Calculated properties

At the r2SCAN level, the lutetium tungsten oxide Lu2WO6 (space group No. 136) shows a lattice thermal conductivity along the a axis at 300 K from the Boltzmann transport equation with r2SCAN of 10.72 W m-1 K-1, a lattice contribution to the thermal conductivity along b at 300 K (Boltzmann transport, r2SCAN meta-GGA) of 10.72 W m-1 K-1, a c-axis lattice thermal conductivity at 300 K from the Boltzmann transport equation with r2SCAN of 11.82 W m-1 K-1, a Λ50 at 300 K (phonon BTE, r2SCAN) of 40.8 nm, an isotopically pure average lattice thermal conductivity at 300 K (r2SCAN, BTE) of 11.13 W m-1 K-1 and a τ_4ph⁻¹/τ_tot⁻¹ for heat-carrying modes (r2SCAN-BTE, T = 300 K) of 8.0 %.
According to r2SCAN, GdAlO3 perovskite (space group No. 62) (remark: without scattering by spins) has a lattice thermal conductivity along the a axis at 300 K from the Boltzmann transport equation with r2SCAN of 8.68 W m-1 K-1, a lattice contribution to the thermal conductivity along b at 300 K (Boltzmann transport, r2SCAN meta-GGA) of 10.01 W m-1 K-1, a c-axis lattice thermal conductivity at 300 K from the Boltzmann transport equation with r2SCAN of 11.08 W m-1 K-1, an isotopically pure average lattice thermal conductivity at 300 K (r2SCAN, BTE) of 10.01 W m-1 K-1 and a phonon thermal conductivity κph in the direction where it is highest, from the Boltzmann equation with r2SCAN at 300 K of 11.08 W m-1 K-1.
At the r2SCAN level, CuInSnS4 (space group Imma) shows a lattice thermal conductivity along the a axis at 300 K from the Boltzmann transport equation with r2SCAN of 4.26 W m-1 K-1, a lattice contribution to the thermal conductivity along b at 300 K (Boltzmann transport, r2SCAN meta-GGA) of 3.25 W m-1 K-1, a c-axis lattice thermal conductivity at 300 K from the Boltzmann transport equation with r2SCAN of 4.01 W m-1 K-1, a Λ50 at 300 K (phonon BTE, r2SCAN) of 81.1 nm, an isotopically pure average lattice thermal conductivity at 300 K (r2SCAN, BTE) of 3.86 W m-1 K-1 and a τ_4ph⁻¹/τ_tot⁻¹ for heat-carrying modes (r2SCAN-BTE, T = 300 K) of 11.9 %.
At the r2SCAN level, Y2CTe (space group No. 194) (remark: without scattering by electrons; metallic, and in good metals electrons carry most of the heat; the lattice part leaves out scattering by electrons, so may be too high) shows a lattice thermal conductivity along the a axis at 300 K from the Boltzmann transport equation with r2SCAN of 5.31 W m-1 K-1, a lattice contribution to the thermal conductivity along b at 300 K (Boltzmann transport, r2SCAN meta-GGA) of 5.31 W m-1 K-1, a c-axis lattice thermal conductivity at 300 K from the Boltzmann transport equation with r2SCAN of 6.04 W m-1 K-1, an isotopically pure average lattice thermal conductivity at 300 K (r2SCAN, BTE) of 5.66 W m-1 K-1 and a phonon thermal conductivity κph in the direction where it is highest, from the Boltzmann equation with r2SCAN at 300 K of 6.04 W m-1 K-1.
At the r2SCAN level, Mn2SnS4 (space group Pnma) (remark: without scattering by spins) shows a lattice thermal conductivity along the a axis at 300 K from the Boltzmann transport equation with r2SCAN of 0.88 W m-1 K-1, a lattice contribution to the thermal conductivity along b at 300 K (Boltzmann transport, r2SCAN meta-GGA) of 1.41 W m-1 K-1, a c-axis lattice thermal conductivity at 300 K from the Boltzmann transport equation with r2SCAN of 1.45 W m-1 K-1, an isotopically pure average lattice thermal conductivity at 300 K (r2SCAN, BTE) of 1.26 W m-1 K-1 and a phonon thermal conductivity κph in the direction where it is highest, from the Boltzmann equation with r2SCAN at 300 K of 1.45 W m-1 K-1.
At the r2SCAN level, AuPO4 (space group C2/c) shows a lattice thermal conductivity along the a axis at 300 K from the Boltzmann transport equation with r2SCAN of 16.41 W m-1 K-1, a lattice contribution to the thermal conductivity along b at 300 K (Boltzmann transport, r2SCAN meta-GGA) of 5.49 W m-1 K-1, a c-axis lattice thermal conductivity at 300 K from the Boltzmann transport equation with r2SCAN of 14.48 W m-1 K-1, a Λ50 at 300 K (phonon BTE, r2SCAN) of 68.8 nm, an isotopically pure average lattice thermal conductivity at 300 K (r2SCAN, BTE) of 11.95 W m-1 K-1 and a τ_4ph⁻¹/τ_tot⁻¹ for heat-carrying modes (r2SCAN-BTE, T = 300 K) of 21.7 %.
At the r2SCAN level, Gd3As2Te (space group No. 164) (remark: without scattering by electrons or spins; metallic, and in good metals electrons carry most of the heat; the lattice part leaves out scattering by electrons, so may be too high) shows a lattice thermal conductivity along the a axis at 300 K from the Boltzmann transport equation with r2SCAN of 11.88 W m-1 K-1, a lattice contribution to the thermal conductivity along b at 300 K (Boltzmann transport, r2SCAN meta-GGA) of 11.88 W m-1 K-1, a c-axis lattice thermal conductivity at 300 K from the Boltzmann transport equation with r2SCAN of 11.05 W m-1 K-1, an isotopically pure average lattice thermal conductivity at 300 K (r2SCAN, BTE) of 12.14 W m-1 K-1 and a phonon thermal conductivity κph in the direction where it is highest, from the Boltzmann equation with r2SCAN at 300 K of 11.88 W m-1 K-1.
According to r2SCAN, the calcium niobium oxide CaNb2O6 (space group No. 14) has a lattice thermal conductivity along the a axis at 300 K from the Boltzmann transport equation with r2SCAN of 6.09 W m-1 K-1, a lattice contribution to the thermal conductivity along b at 300 K (Boltzmann transport, r2SCAN meta-GGA) of 3.40 W m-1 K-1, a c-axis lattice thermal conductivity at 300 K from the Boltzmann transport equation with r2SCAN of 3.59 W m-1 K-1, a Λ50 at 300 K (phonon BTE, r2SCAN) of 15.4 nm, an isotopically pure average lattice thermal conductivity at 300 K (r2SCAN, BTE) of 4.37 W m-1 K-1 and a τ_4ph⁻¹/τ_tot⁻¹ for heat-carrying modes (r2SCAN-BTE, T = 300 K) of 5.1 %.
According to r2SCAN, K2PdC2 (space group P-3m1) has a lattice thermal conductivity along the a axis at 300 K from the Boltzmann transport equation with r2SCAN of 2.10 W m-1 K-1, a lattice contribution to the thermal conductivity along b at 300 K (Boltzmann transport, r2SCAN meta-GGA) of 2.10 W m-1 K-1, a c-axis lattice thermal conductivity at 300 K from the Boltzmann transport equation with r2SCAN of 15.52 W m-1 K-1, a Λ50 at 300 K (phonon BTE, r2SCAN) of 23.5 nm, an isotopically pure average lattice thermal conductivity at 300 K (r2SCAN, BTE) of 6.69 W m-1 K-1 and a τ_4ph⁻¹/τ_tot⁻¹ for heat-carrying modes (r2SCAN-BTE, T = 300 K) of 21.0 %.
At the r2SCAN level, Ba3Ga3TaSi2O14 (space group P321) shows a lattice thermal conductivity along the a axis at 300 K from the Boltzmann transport equation with r2SCAN of 2.61 W m-1 K-1, a lattice contribution to the thermal conductivity along b at 300 K (Boltzmann transport, r2SCAN meta-GGA) of 2.61 W m-1 K-1, a c-axis lattice thermal conductivity at 300 K from the Boltzmann transport equation with r2SCAN of 4.00 W m-1 K-1, a Λ50 at 300 K (phonon BTE, r2SCAN) of 51.0 nm, an isotopically pure average lattice thermal conductivity at 300 K (r2SCAN, BTE) of 3.09 W m-1 K-1 and a τ_4ph⁻¹/τ_tot⁻¹ for heat-carrying modes (r2SCAN-BTE, T = 300 K) of 7.5 %.
According to r2SCAN, Mg2MnF6 (space group P-31m) (remark: without scattering by spins) has a lattice thermal conductivity along the a axis at 300 K from the Boltzmann transport equation with r2SCAN of 8.63 W m-1 K-1, a lattice contribution to the thermal conductivity along b at 300 K (Boltzmann transport, r2SCAN meta-GGA) of 8.63 W m-1 K-1, a c-axis lattice thermal conductivity at 300 K from the Boltzmann transport equation with r2SCAN of 6.77 W m-1 K-1, an isotopically pure average lattice thermal conductivity at 300 K (r2SCAN, BTE) of 8.04 W m-1 K-1 and a phonon thermal conductivity κph in the direction where it is highest, from the Boltzmann equation with r2SCAN at 300 K of 8.63 W m-1 K-1.
At the r2SCAN level, the aluminum tungsten oxide Al2WO6 (space group No. 162) shows a lattice thermal conductivity along the a axis at 300 K from the Boltzmann transport equation with r2SCAN of 21.38 W m-1 K-1, a lattice contribution to the thermal conductivity along b at 300 K (Boltzmann transport, r2SCAN meta-GGA) of 21.38 W m-1 K-1, a c-axis lattice thermal conductivity at 300 K from the Boltzmann transport equation with r2SCAN of 25.78 W m-1 K-1, a Λ50 at 300 K (phonon BTE, r2SCAN) of 66.5 nm, an isotopically pure average lattice thermal conductivity at 300 K (r2SCAN, BTE) of 23.09 W m-1 K-1 and a τ_4ph⁻¹/τ_tot⁻¹ for heat-carrying modes (r2SCAN-BTE, T = 300 K) of 2.3 %.
According to r2SCAN, Hf2(CN2)N2 (space group No. 164) has a lattice thermal conductivity along the a axis at 300 K from the Boltzmann transport equation with r2SCAN of 3.84 W m-1 K-1, a lattice contribution to the thermal conductivity along b at 300 K (Boltzmann transport, r2SCAN meta-GGA) of 3.84 W m-1 K-1, a c-axis lattice thermal conductivity at 300 K from the Boltzmann transport equation with r2SCAN of 3.11 W m-1 K-1, a Λ50 at 300 K (phonon BTE, r2SCAN) of 9.5 nm, an isotopically pure average lattice thermal conductivity at 300 K (r2SCAN, BTE) of 3.60 W m-1 K-1 and a τ_4ph⁻¹/τ_tot⁻¹ for heat-carrying modes (r2SCAN-BTE, T = 300 K) of 23.1 %.
According to r²SCAN+rVV10, the magnesium zinc selenide MgZn3Se4 (space group No. 121) has a lattice thermal conductivity along the a axis at 300 K from the Boltzmann transport equation with r2SCAN of 13.09 W m-1 K-1, a lattice contribution to the thermal conductivity along b at 300 K (Boltzmann transport, r2SCAN meta-GGA) of 13.09 W m-1 K-1, a c-axis lattice thermal conductivity at 300 K from the Boltzmann transport equation with r2SCAN of 13.00 W m-1 K-1, a Λ50 at 300 K (phonon BTE, r2SCAN) of 178.2 nm, an isotopically pure average lattice thermal conductivity at 300 K (r2SCAN, BTE) of 13.59 W m-1 K-1 and a 4ph share of heat-carrying phonon scattering at T = 300 K in vdW-corrected r2SCAN of 15.5 %.
According to r²SCAN+rVV10, spinel MgIn2S4 has a lattice thermal conductivity along the a axis at 300 K from the Boltzmann transport equation with r2SCAN of 7.03 W m-1 K-1, a lattice contribution to the thermal conductivity along b at 300 K (Boltzmann transport, r2SCAN meta-GGA) of 7.03 W m-1 K-1, a c-axis lattice thermal conductivity at 300 K from the Boltzmann transport equation with r2SCAN of 7.03 W m-1 K-1, a Λ50 at 300 K (phonon BTE, r2SCAN) of 140.2 nm, an isotopically pure average lattice thermal conductivity at 300 K (r2SCAN, BTE) of 7.05 W m-1 K-1 and a τ_4ph⁻¹/τ_tot⁻¹ for heat-carrying modes (r2SCAN-BTE, T = 300 K) of 8.2 %.
According to r2SCAN, LiMgPdSn-type TiFeCoAl has a lattice thermal conductivity along the a axis at 300 K from the Boltzmann transport equation with r2SCAN of 71.99 W m-1 K-1, a lattice contribution to the thermal conductivity along b at 300 K (Boltzmann transport, r2SCAN meta-GGA) of 71.99 W m-1 K-1, a c-axis lattice thermal conductivity at 300 K from the Boltzmann transport equation with r2SCAN of 71.99 W m-1 K-1, a Λ50 at 300 K (phonon BTE, r2SCAN) of 61.1 nm, an isotopically pure average lattice thermal conductivity at 300 K (r2SCAN, BTE) of 83.25 W m-1 K-1 and a τ_4ph⁻¹/τ_tot⁻¹ for heat-carrying modes (r2SCAN-BTE, T = 300 K) of 6.0 %.
At the r2SCAN level, the scandium gallium oxide Sc4Ga2O (space group No. 139) (remark: without scattering by electrons; metallic, and in good metals electrons carry most of the heat; the lattice part leaves out scattering by electrons, so may be too high) shows a lattice thermal conductivity along the a axis at 300 K from the Boltzmann transport equation with r2SCAN of 8.39 W m-1 K-1, a lattice contribution to the thermal conductivity along b at 300 K (Boltzmann transport, r2SCAN meta-GGA) of 8.39 W m-1 K-1, a c-axis lattice thermal conductivity at 300 K from the Boltzmann transport equation with r2SCAN of 2.87 W m-1 K-1, an isotopically pure average lattice thermal conductivity at 300 K (r2SCAN, BTE) of 6.60 W m-1 K-1 and a phonon thermal conductivity κph in the direction where it is highest, from the Boltzmann equation with r2SCAN at 300 K of 8.39 W m-1 K-1.
At the r²SCAN+rVV10 level, InSiTe3 (space group No. 162) shows a lattice thermal conductivity along the a axis at 300 K from the Boltzmann transport equation with r2SCAN of 2.48 W m-1 K-1, a lattice contribution to the thermal conductivity along b at 300 K (Boltzmann transport, r2SCAN meta-GGA) of 2.48 W m-1 K-1, a c-axis lattice thermal conductivity at 300 K from the Boltzmann transport equation with r2SCAN of 0.89 W m-1 K-1, a Λ50 at 300 K (phonon BTE, r2SCAN) of 44.7 nm, an isotopically pure average lattice thermal conductivity at 300 K (r2SCAN, BTE) of 1.97 W m-1 K-1 and a τ_4ph⁻¹/τ_tot⁻¹ for heat-carrying modes (r2SCAN-BTE, T = 300 K) of 6.3 %. As measured, InSiTe3 (P-3) has a thermal conductivity of 0.75 W/(m K) (polycrystal, 95% dense, 295 K, laser flash).
At the r2SCAN level, AuAsO4 (space group No. 15) shows a lattice thermal conductivity along the a axis at 300 K from the Boltzmann transport equation with r2SCAN of 11.52 W m-1 K-1, a lattice contribution to the thermal conductivity along b at 300 K (Boltzmann transport, r2SCAN meta-GGA) of 3.99 W m-1 K-1, a c-axis lattice thermal conductivity at 300 K from the Boltzmann transport equation with r2SCAN of 10.82 W m-1 K-1, a Λ50 at 300 K (phonon BTE, r2SCAN) of 44.3 nm, an isotopically pure average lattice thermal conductivity at 300 K (r2SCAN, BTE) of 8.67 W m-1 K-1 and a τ_4ph⁻¹/τ_tot⁻¹ for heat-carrying modes (r2SCAN-BTE, T = 300 K) of 26.0 %.
At the r2SCAN level, Be2Ge2As3P (space group No. 5) shows a lattice thermal conductivity along the a axis at 300 K from the Boltzmann transport equation with r2SCAN of 40.39 W m-1 K-1, a lattice contribution to the thermal conductivity along b at 300 K (Boltzmann transport, r2SCAN meta-GGA) of 41.84 W m-1 K-1, a c-axis lattice thermal conductivity at 300 K from the Boltzmann transport equation with r2SCAN of 41.24 W m-1 K-1, a Λ50 at 300 K (phonon BTE, r2SCAN) of 300.3 nm, an isotopically pure average lattice thermal conductivity at 300 K (r2SCAN, BTE) of 44.95 W m-1 K-1 and a τ_4ph⁻¹/τ_tot⁻¹ for heat-carrying modes (r2SCAN-BTE, T = 300 K) of 5.0 %.
At the r²SCAN+rVV10 level, Sc2SeS2 (space group No. 71) shows a lattice thermal conductivity along the a axis at 300 K from the Boltzmann transport equation with r2SCAN of 13.39 W m-1 K-1, a lattice contribution to the thermal conductivity along b at 300 K (Boltzmann transport, r2SCAN meta-GGA) of 10.35 W m-1 K-1, a c-axis lattice thermal conductivity at 300 K from the Boltzmann transport equation with r2SCAN of 7.62 W m-1 K-1, a Λ50 at 300 K (phonon BTE, r2SCAN) of 35.8 nm, an isotopically pure average lattice thermal conductivity at 300 K (r2SCAN, BTE) of 10.61 W m-1 K-1 and a τ_4ph⁻¹/τ_tot⁻¹ for heat-carrying modes (r2SCAN-BTE, T = 300 K) of 14.5 %.
At the r²SCAN+rVV10 level, Sn2Te3 (space group R-3m) (remark: without scattering by electrons; metallic, and in good metals electrons carry most of the heat; the lattice part leaves out scattering by electrons, so may be too high) shows a lattice thermal conductivity along the a axis at 300 K from the Boltzmann transport equation with r2SCAN of 2.29 W m-1 K-1, a lattice contribution to the thermal conductivity along b at 300 K (Boltzmann transport, r2SCAN meta-GGA) of 2.29 W m-1 K-1, a c-axis lattice thermal conductivity at 300 K from the Boltzmann transport equation with r2SCAN of 0.77 W m-1 K-1, an isotopically pure average lattice thermal conductivity at 300 K (r2SCAN, BTE) of 1.81 W m-1 K-1 and a phonon thermal conductivity κph in the direction where it is highest, from the Boltzmann equation with r2SCAN at 300 K of 2.29 W m-1 K-1.
According to r²SCAN+rVV10, beta-GaS (space group No. 194) has a lattice thermal conductivity along the a axis at 300 K from the Boltzmann transport equation with r2SCAN of 40.82 W m-1 K-1, a lattice contribution to the thermal conductivity along b at 300 K (Boltzmann transport, r2SCAN meta-GGA) of 40.82 W m-1 K-1, a c-axis lattice thermal conductivity at 300 K from the Boltzmann transport equation with r2SCAN of 3.04 W m-1 K-1, a Λ50 at 300 K (phonon BTE, r2SCAN) of 144.8 nm, an isotopically pure average lattice thermal conductivity at 300 K (r2SCAN, BTE) of 30.29 W m-1 K-1 and a τ_4ph⁻¹/τ_tot⁻¹ for heat-carrying modes (r2SCAN-BTE, T = 300 K) of 11.0 %. When GaS (P63/mmc) is measured, the thermal conductivity is 10 W/(m K) (single crystal, in the basal plane, 295 K, steady-state heat flow).
According to r2SCAN, CaLaMgTaO6 (space group No. 7) has a lattice thermal conductivity along the a axis at 300 K from the Boltzmann transport equation with r2SCAN of 3.56 W m-1 K-1, a lattice contribution to the thermal conductivity along b at 300 K (Boltzmann transport, r2SCAN meta-GGA) of 2.98 W m-1 K-1, a c-axis lattice thermal conductivity at 300 K from the Boltzmann transport equation with r2SCAN of 3.44 W m-1 K-1, a Λ50 at 300 K (phonon BTE, r2SCAN) of 46.2 nm, an isotopically pure average lattice thermal conductivity at 300 K (r2SCAN, BTE) of 3.38 W m-1 K-1 and a τ_4ph⁻¹/τ_tot⁻¹ for heat-carrying modes (r2SCAN-BTE, T = 300 K) of 5.8 %.
At the r2SCAN level, MgIn2GeN4 (space group No. 121) shows a lattice thermal conductivity along the a axis at 300 K from the Boltzmann transport equation with r2SCAN of 63.94 W m-1 K-1, a lattice contribution to the thermal conductivity along b at 300 K (Boltzmann transport, r2SCAN meta-GGA) of 63.94 W m-1 K-1, a c-axis lattice thermal conductivity at 300 K from the Boltzmann transport equation with r2SCAN of 59.05 W m-1 K-1, a Λ50 at 300 K (phonon BTE, r2SCAN) of 290.4 nm, an isotopically pure average lattice thermal conductivity at 300 K (r2SCAN, BTE) of 64.76 W m-1 K-1 and a τ_4ph⁻¹/τ_tot⁻¹ for heat-carrying modes (r2SCAN-BTE, T = 300 K) of 3.9 %.
According to r2SCAN, BaCdSbF (space group No. 129) has a lattice thermal conductivity along the a axis at 300 K from the Boltzmann transport equation with r2SCAN of 2.46 W m-1 K-1, a lattice contribution to the thermal conductivity along b at 300 K (Boltzmann transport, r2SCAN meta-GGA) of 2.46 W m-1 K-1, a c-axis lattice thermal conductivity at 300 K from the Boltzmann transport equation with r2SCAN of 1.52 W m-1 K-1, a Λ50 at 300 K (phonon BTE, r2SCAN) of 28.8 nm, an isotopically pure average lattice thermal conductivity at 300 K (r2SCAN, BTE) of 2.15 W m-1 K-1 and a τ_4ph⁻¹/τ_tot⁻¹ for heat-carrying modes (r2SCAN-BTE, T = 300 K) of 9.0 %.
According to r2SCAN, ferroelectric LiNbO3 (space group No. 161) has a lattice thermal conductivity along the a axis at 300 K from the Boltzmann transport equation with r2SCAN of 4.08 W m-1 K-1, a lattice contribution to the thermal conductivity along b at 300 K (Boltzmann transport, r2SCAN meta-GGA) of 4.08 W m-1 K-1, a c-axis lattice thermal conductivity at 300 K from the Boltzmann transport equation with r2SCAN of 5.53 W m-1 K-1, a Λ50 at 300 K (phonon BTE, r2SCAN) of 13.9 nm, an isotopically pure average lattice thermal conductivity at 300 K (r2SCAN, BTE) of 4.57 W m-1 K-1 and a τ_4ph⁻¹/τ_tot⁻¹ for heat-carrying modes (r2SCAN-BTE, T = 300 K) of 8.0 %. Measurements on LiNbO3 (R3c) find a thermal conductivity of 4.5 W/(m K) (single crystal, in the basal plane, 300 K) and a thermal conductivity of 4.4 W/(m K) (single crystal, along c, 300 K).
According to r²SCAN+rVV10, the lead tin sulfide PbSnS2 (space group No. 26) has a lattice thermal conductivity along the a axis at 300 K from the Boltzmann transport equation with r2SCAN of 2.28 W m-1 K-1, a lattice contribution to the thermal conductivity along b at 300 K (Boltzmann transport, r2SCAN meta-GGA) of 1.49 W m-1 K-1, a c-axis lattice thermal conductivity at 300 K from the Boltzmann transport equation with r2SCAN of 1.03 W m-1 K-1, a Λ50 at 300 K (phonon BTE, r2SCAN) of 10.3 nm, an isotopically pure average lattice thermal conductivity at 300 K (r2SCAN, BTE) of 1.61 W m-1 K-1 and a τ_4ph⁻¹/τ_tot⁻¹ for heat-carrying modes (r2SCAN-BTE, T = 300 K) of 9.7 %. When PbSnS2 (alloy, Pnma) is measured, the thermal conductivity is 0.4 W/(m K) (95% dense, 295 K, laser flash). When PbSnS2 (alloy, Pnma) is measured, the thermal conductivity is 1.16 W/(m K) (in the basal plane, 295 K).
At the r2SCAN level, the thallium manganese sulfide TlMn2S4 (space group No. 10) (remark: without scattering by electrons or spins; metallic, and in good metals electrons carry most of the heat; the lattice part leaves out scattering by electrons, so may be too high) shows a lattice thermal conductivity along the a axis at 300 K from the Boltzmann transport equation with r2SCAN of 1.70 W m-1 K-1, a lattice contribution to the thermal conductivity along b at 300 K (Boltzmann transport, r2SCAN meta-GGA) of 2.07 W m-1 K-1, a c-axis lattice thermal conductivity at 300 K from the Boltzmann transport equation with r2SCAN of 0.27 W m-1 K-1, an isotopically pure average lattice thermal conductivity at 300 K (r2SCAN, BTE) of 1.35 W m-1 K-1 and a phonon thermal conductivity κph in the direction where it is highest, from the Boltzmann equation with r2SCAN at 300 K of 2.07 W m-1 K-1.
According to r2SCAN, half-Heusler FeTiTe has a lattice thermal conductivity along the a axis at 300 K from the Boltzmann transport equation with r2SCAN of 24.17 W m-1 K-1, a lattice contribution to the thermal conductivity along b at 300 K (Boltzmann transport, r2SCAN meta-GGA) of 24.17 W m-1 K-1, a c-axis lattice thermal conductivity at 300 K from the Boltzmann transport equation with r2SCAN of 24.17 W m-1 K-1, a Λ50 at 300 K (phonon BTE, r2SCAN) of 66.2 nm, an isotopically pure average lattice thermal conductivity at 300 K (r2SCAN, BTE) of 25.70 W m-1 K-1 and a τ_4ph⁻¹/τ_tot⁻¹ for heat-carrying modes (r2SCAN-BTE, T = 300 K) of 2.6 %.
According to r2SCAN, the magnesium mercury zinc sulfide Mg2HgZnS4 (space group No. 121) has a lattice thermal conductivity along the a axis at 300 K from the Boltzmann transport equation with r2SCAN of 4.36 W m-1 K-1, a lattice contribution to the thermal conductivity along b at 300 K (Boltzmann transport, r2SCAN meta-GGA) of 4.36 W m-1 K-1, a c-axis lattice thermal conductivity at 300 K from the Boltzmann transport equation with r2SCAN of 2.94 W m-1 K-1, a Λ50 at 300 K (phonon BTE, r2SCAN) of 36.4 nm, an isotopically pure average lattice thermal conductivity at 300 K (r2SCAN, BTE) of 3.97 W m-1 K-1 and a τ_4ph⁻¹/τ_tot⁻¹ for heat-carrying modes (r2SCAN-BTE, T = 300 K) of 25.3 %.
According to r2SCAN, SrIn2O4 (space group Fd-3m) has a lattice thermal conductivity along the a axis at 300 K from the Boltzmann transport equation with r2SCAN of 9.71 W m-1 K-1, a lattice contribution to the thermal conductivity along b at 300 K (Boltzmann transport, r2SCAN meta-GGA) of 9.71 W m-1 K-1, a c-axis lattice thermal conductivity at 300 K from the Boltzmann transport equation with r2SCAN of 9.71 W m-1 K-1, a Λ50 at 300 K (phonon BTE, r2SCAN) of 83.7 nm, an isotopically pure average lattice thermal conductivity at 300 K (r2SCAN, BTE) of 9.73 W m-1 K-1 and a τ_4ph⁻¹/τ_tot⁻¹ for heat-carrying modes (r2SCAN-BTE, T = 300 K) of 3.4 %.